At the GW (G0W0@r2SCAN) level, orthorhombic Be2CdSSe2 (space group Cmc21, no. 36) (in the unit cell of Be2ZnSSe2) shows a calculated band gap of 4.25 eV. When Cd4HgTe5 (alloy, F-43m) is measured, the band gap is 1.05 eV (300 K, optical transmission). At the HISS level, Cd4HgTe5 (space group I-4m2) shows a calculated band gap of 1.44 eV. At the r2SCAN-L level, trigonal Zr4S2Se5Te (space group P3m1, no. 156) shows a calculated band gap of 0.00 eV. According to r2SCAN, cubic V6PdSi (space group Pm-3, no. 200) has a calculated band gap of 0.00 eV. According to HISS, tetragonal Ti2Ag4Ni2B (space group I4/mmm, no. 139) (in the unit cell of Ti2Rh4Ni2B) has a calculated band gap of 0.00 eV. According to vdW-DF3-opt1, Sc2Zn2Sn (space group Cmmm) has a calculated band gap of 0.00 eV. According to HSE06, tetragonal ZnPbP2 (space group I-42d, no. 122) has a calculated band gap of 0.56 eV. According to HSE06, HgGa4Bi4Se (space group R3m) has a calculated band gap of 0.00 eV. According to DSH, monoclinic PSe2 (space group C2, no. 5) has a calculated band gap of 2.02 eV. According to HSE06, SrZnGa (space group P63/mmc) (remark: doubtful: it relaxed to a cell whose proportions differ from the given one's by over 8%) has a calculated band gap of 0.00 eV. As measured, unstrained GaAs0.5Sb0.5 (alloy, F-43m) has a band gap of 0.81 eV. According to r2SCAN+D3(BJ), Ga2AsSb (space group P3m1) (-1.2% uniaxial strain along [11-20]) has a calculated band gap of 0.00 eV. According to TM, orthorhombic MgLuAlO4 (space group Imma, no. 74) ([010] axis strained uniaxially by +1%) has a calculated band gap of 2.94 eV.